DFT results

As measured, CdCr2S4 (Fd-3m) has a volume of 19.05 Å³/atom (diffraction). At the DFT (PBE) level, spinel CdCr$_2$S$_4$ (Fd$\bar{3}$m) shows a volume of 19.6 Å³/atom.
At the BLYP level, GdAs (Fm$\bar{3}$m) shows a spin moment of Gd of 6.91 μB.
At the HSEsol level, C15 LaPt$_2$ (Fd$\bar{3}$m) shows a magnetic moment of 0.00 μB/atom.
As measured, CrAs (Pnma) has a = 5.652, b = 3.469, c = 6.208 Å (powder X-ray diffraction, on the paper's own axes). According to vdW-DF3-opt2, MnP-type CrAs has a lattice constant a of 5.504 Å, a lattice constant b of 3.594 Å and a lattice constant c of 6.075 Å.